Computed values

Calculations on Ni2Sr4O7 (space group C2/m) with r2SCAN+U yield a mean atomic volume of 13.8 Å³ per atom.

With r2SCAN meta-GGA, we obtain for Nb4B (space group Cmcm) a mean atomic volume of 15.8 Å³ per atom.

In experiments on SeO2 (P42/mbc), the volume is 14.58 Å³/atom (139 K, diffraction). Calculations on selenium dioxide (space group Pbcm) (ISPIN = 1) with r2SCAN+rVV10 yield a mean atomic volume of 13.9 Å³ per atom.

Calculations on InGeO (space group P21/m) with r2SCAN meta-GGA yield a mean atomic volume of 20.1 Å³ per atom.

Calculations on Pt2O2(SeO3) (space group Ibam) with r2SCAN+rVV10 yield a mean atomic volume of 13.4 Å³ per atom.

Measurements on CrN (Fm-3m) find a volume of 8.92 Å³/atom (diffraction). Calculations on chromium nitride (space group P6_3/mmc) with r2SCAN meta-GGA yield a mean atomic volume of 8.8 Å³ per atom.

With r2SCAN meta-GGA, we obtain for SnGa2Fe (space group Pnma) a mean atomic volume of 16.7 Å³ per atom.

Calculations on BaLi2Te2 (space group P-3m1) with r2SCAN+rVV10 yield a mean atomic volume of 31.2 Å³ per atom.

Calculations on NbCo2Si (space group Cmcm) with r2SCAN meta-GGA yield a mean atomic volume of 12.5 Å³ per atom.

Calculations on ScTiOsAu (space group P4/nmm) with GGA-PBEsol yield a mean atomic volume of 16.5 Å³ per atom.

With r2SCAN meta-GGA, we obtain for WYB4 (space group Cmmm) a mean atomic volume of 10.6 Å³ per atom.

Calculations on Al4IrRe (space group F222) with r2SCAN meta-GGA yield a mean atomic volume of 14.1 Å³ per atom.

With r2SCAN meta-GGA, we obtain for Zn7Mn2Mg3K3P9 (space group Cm) a mean atomic volume of 20.7 Å³ per atom.

Calculations on TiSeF8 (space group P2_1/c) (ISPIN = 1) with r2SCAN+rVV10 yield a mean atomic volume of 14.3 Å³ per atom.

Calculations on Be2Cd3O5 (space group I4/mmm) with r2SCAN meta-GGA yield a mean atomic volume of 10.3 Å³ per atom.

As measured, InFeO3 (P63/mmc) has a volume of 11.67 Å³/atom (296 K, diffraction). With r2SCAN+U, we obtain for InFeO3 (space group P6_3mc) a mean atomic volume of 11.8 Å³ per atom.

With r2SCAN+rVV10, we obtain for CoW2MgP4 (space group P6_3/mmc) a mean atomic volume of 14.5 Å³ per atom.

Calculations on Ir2SnO7 (space group Cmc2_1) with r2SCAN+rVV10 yield a mean atomic volume of 11.5 Å³ per atom.

Calculations on Zn2Sr2SiN4 (space group Pnma) with r2SCAN meta-GGA yield a mean atomic volume of 14.1 Å³ per atom.

Calculations on Zn4SiN4 (space group P31m) with r2SCAN meta-GGA yield a mean atomic volume of 11.5 Å³ per atom.

With r2SCAN+rVV10, we obtain for AlZnPO (space group Pca2_1) a mean atomic volume of 16.0 Å³ per atom.

Calculations on MgSi5 (space group Cm) with r2SCAN meta-GGA yield a mean atomic volume of 19.8 Å³ per atom.

Calculations on Pb2Sb2Te3 (space group R-3m) with rev-vdW-DF2 yield a mean atomic volume of 37.5 Å³ per atom.

Calculations on Cu3InO6 (space group P21/c) with r2SCAN meta-GGA yield a mean atomic volume of 10.3 Å³ per atom.